First-principles data

Ca₃PBr₃ (Pm3̄m); HSE; B0 39 GPa
BaMgPd₂Al₂ (P3̄m1); PET-MAD-S 1.6 (machine-learned potential); lowest ω_opt(Γ) (< 0 if imaginary) 50.10 cm-1
Zn₂HfO₄ (C2/m); r2SCAN+D3(BJ)-ATM; atomic volume 12.6 Å3/atom
ZnPbP₂ (P4̄m2), constrained to the ZnSnP₂ lattice; r²SCAN; average nearest-neighbour interatomic distance 2.395 angstrom; mean distance between the lead site and the 4 closest atoms 2.567 angstrom
beta-cristobalite SiO₂ (I4̄2d), (110)-plane biaxial strain: +4.5%; r²SCAN; atomic volume 16.2 Å3/atom; vs lab value: unstrained SiO2 (P3121): volume 12.62 Å³/atom (diffraction)
N (C2/c), +2% axial strain along [001] at fixed cross-section; TASK; calculated Eg^dir 8.684 eV; vs lab value: N2 (Pa-3): optical gap 8.5 eV (film, 6 K, VUV absorption)
Mn₃HgS₃Te (Pmm2), constrained to the Mg₃HgS₃Te lattice; r²SCAN (remark: without LO-TO splitting); highest phonon wavenumber at q = 0 (without LO–TO splitting) 277 cm-1
GeSi₅ (P3m1); PET-MAD-S 1.6 (machine-learned potential); atomic volume 20.6 Å3/atom
Y₂C₃N₆ (C2/m), (001)-plane biaxial strain: +2.4%; N12; ⟨ε∞⟩ 4.295; n_avg (long-wavelength limit, mean over directions) 2.072
ScSbO4 (Cmmm), +0.8% uniaxial strain along [010]; HSE06+BSE; real part of the complex refractive index at 589 nm with excitonic effects 2.057
CePdBi (P6₃/mmc); PBEsol+SOC; net magnetization 0.32 μB per atom
Cd₃Al₂Te₆ (R3), constrained to the Zn₃Al₂Te₆ lattice; r²SCAN; lowest ω_opt(Γ) (< 0 if imaginary) 30.61 cm-1; ⟨ε∞⟩ 7.447; n_avg (long-wavelength limit, mean over directions) 2.729; ne − no 0.127
SrRuIrSi₂ (I4̄m2); GGA-PBEsol; ΔEf -0.81 eV atom⁻¹
CdAgPO₄ (I4̄); r2SCAN+D3(BJ); atomic volume 15.5 Å3/atom
BaCaZnIn (F4̄3m); r²SCAN (remark: doubtful); ρ(300 K) 71.0 micro-ohm cm
K₂CaIBr₃ (Cm); r²SCAN; static dielectric constant 7.0